DFT results

NbTaNa2O6 (space group No. 123) was studied in PBE, where its CBM effective mass equals 0.40 mₑ. GaScO3 (space group No. 155) (fixed InGaO3 cell) was studied in PBE, where its theoretical band gap equals 3.13 eV. Within vdW-DF2, ruthenium diselenide (RuSe2) (space group No. 136) is found to have a cell volume per atom of 23.6 Å³ per atom. When RuSe2 (Pa-3) is measured, the volume is 17.42 Å³/atom (diffraction). Within PBE+D3(BJ), BiSb3Te6 (space group Cm) (-2.4% biaxial strain in the (100) plane) is found to have a d_max from Bi to its first coordination shell of 3.187 Å and an out-of-plane strain ε_⊥ for the (100) orientation of 2.622 %. W4S5Se3 (space group No. 8) (Cm configuration, 35% heteroatomic pairs) was studied in PBE+D3(BJ), where its theoretical E_g^dir equals 1.185 eV. Within MACE-MPA-0 (machine-learned potential), Fe4KCsAs4 (space group No. 65) (uniaxial [100] strain of -1.5%) is found to have a cell volume per atom of 20.9 Å³ per atom. Within PBE, copper(II) oxide (CuO) (space group No. 131) (biaxially strained by +2.4% in the (001) plane, cell otherwise fixed) is found to have a density of states within about 0.2 eV of the Fermi energy of 0.548 states/eV per atom and an average electron speed at the Fermi level of 3.020 10⁵ m/s. beta-zirconium chloronitride (biaxially strained by -4.5% in the (0001) plane, cell otherwise fixed) was studied in LDA, where its CBM effective mass equals 0.72 mₑ. α-trizinc diphosphide (space group No. 137) was studied in HSE06@PBE, where its theoretical band gap equals 1.03 eV. In the lab, it shows a band gap of 1.5 eV. A two-dimensional (2D) nanosheet of PbTaSe2S2 was studied in r2SCAN (remark: doubtful: it includes the strain energy of another functional's geometry), where its formation energy per atom equals -0.66 eV/atom. A sheet of Ga2SeTe2 was studied in PBE, where its density of states within about 0.2 eV of the Fermi energy equals 0.402 states/eV per atom. Within SCAN, nickel monogermanide (NiGe) (space group No. 221) is found to have a cell volume per atom of 12.4 Å³ per atom. When NiGe (Pnma) is measured, the volume is 13.40 Å³/atom (diffraction). Within PET-OMAD-S (machine-learned potential), WTa (space group No. 65) (remark: without LO-TO splitting) is found to have a highest-frequency Γ mode without LO–TO splitting of 195 cm^-1. Cs3Bi (space group Fm-3m) (at 2 GPa) was studied in r2SCAN+D3(BJ)-ATM, where its static relative permittivity equals 13.4. Within HSE06@PBE, Na3ClI2 (space group No. 164) (biaxially strained by -1.5% in the (0001) plane) is found to have a theoretical E_g^dir of 4.124 eV. cubic sodium tantalum oxide (space group No. 221) (+3% strain along the [001] axis, no transverse cell relaxation) was studied in PBE, where its E_strain equals 13.78 meV per atom and its stress along the uniaxial loading direction (positive for tension) equals 11.26 GPa. Within PW91+U, TiTlOSe (space group No. 25) is found to have a density of states within about 0.2 eV of the Fermi energy of 0.378 states/eV per atom, an average electron speed at the Fermi level of 3.840 10⁵ m/s, a DOS spin polarization near E_F of 45.96 % and a maximum atom-resolved spin moment of 0.364 Bohr magnetons. Within rev-vdW-DF2, W2Se3Te (space group No. 156) (under an applied pressure of 8 GPa) is found to have a theoretical band gap of 0.46 eV. wurtzite CdS (space group P63mc) (+1.6% biaxial strain in the (0001) plane, other dimensions held) was studied in HSE06, where its theoretical band gap equals 1.85 eV. As measured, unstrained CdS (P63mc) has a band gap of 2.4 eV (bulk). Within LDA, TaCu (space group P-6m2) is found to have a min. optical phonon freq. at Γ (imag. as negative) of 116.2 cm^-1. CoNiGeSi (space group Pmmm) (at 9 GPa) was studied in PBEsol, where its lattice parameter a equals 2.780 Å, its b-axis lattice constant equals 3.978 Å, its unit-cell edge length c equals 3.982 Å, its D_calc equals 8.235 g/cc, its nearest-neighbor distance averaged over all atoms equals 2.426 Å and its distance from germanium to the closest atom in its first coordination shell equals 2.426 Å. A two-dimensional (2D) nanosheet of nickel monotelluride (NiTe) (+3.6% in-plane biaxial strain) was studied in LDA, where its theoretical band gap equals 0.00 eV. Within PBE, wurtzite gallium(III) phosphide (space group No. 186) (uniaxial [11-20] strain of +0.5%) is found to have an E_strain of 0.218 meV per atom and a stress along the uniaxial loading direction (positive for tension) of 0.657 GPa. Within rigid-ion Morse (force field), Sn2CaBaO6 (space group No. 123) is found to have an isotropic shear modulus μ (Hill approximation) of 89.58 GPa, a VRH-averaged elastic modulus E of 225.5 GPa, an elastic modulus C11 of 283.0 GPa, an elastic modulus C12 of 96.55 GPa, an elastic modulus C13 of 89.29 GPa and an elastic modulus C33 of 286.4 GPa. Within PBEsol, Ti3PbO8 (space group No. 65) is found to have a CBM effective mass of 0.45 mₑ. NiTiGe2 (space group No. 31) (uniaxial [100] strain of -1.5%) was studied in PBE, where its density of states within about 0.2 eV of the Fermi energy equals 0.480 states/eV per atom, its E_strain equals 1.427 meV per atom and its stress along the uniaxial loading direction (positive for tension) equals -2.050 GPa. Within r2SCAN+D3(BJ), PtSnS2Se2 (space group No. 156) (uniaxial [1-100] strain of -1.2%) is found to have a cell volume per atom of 22.5 Å³ per atom. Within PBEsol, InTlNP (space group No. 160) (remark: doubtful) is found to have an average electron speed at the Fermi level of 3.965 10⁵ m/s. CoFeO3 (space group No. 148) was studied in PBE, where its density of states within about 0.2 eV of the Fermi energy equals 0.808 states/eV per atom, its DOS spin polarization near E_F equals 4.85 % and its maximum atom-resolved spin moment equals 3.294 Bohr magnetons. SnSSe (space group No. 164) was studied in HSE06@PBE, where its theoretical band gap equals 1.39 eV. As measured, SnSSe (alloy, P-3m1) has a band gap of 1.59 eV (nanostructure, diffuse reflectance). Within GFN1-xTB (tight binding), indium(III) arsenide (InAs) (biaxially strained by -1% in the (001) plane) is found to have a cell volume per atom of 28.0 Å³ per atom. As measured, unstrained InAs (F-43m) has a volume of 27.79 Å³/atom (diffraction). Within AM05, C15 Pd2Sr is found to have a density of states within about 0.2 eV of the Fermi energy of 0.441 states/eV per atom, an isotropic shear modulus μ (Hill approximation) of 38.73 GPa, a VRH-averaged elastic modulus E of 102.5 GPa, an elastic modulus C11 of 134.6 GPa, an elastic modulus C12 of 78.09 GPa and an elastic modulus C44 of 47.86 GPa.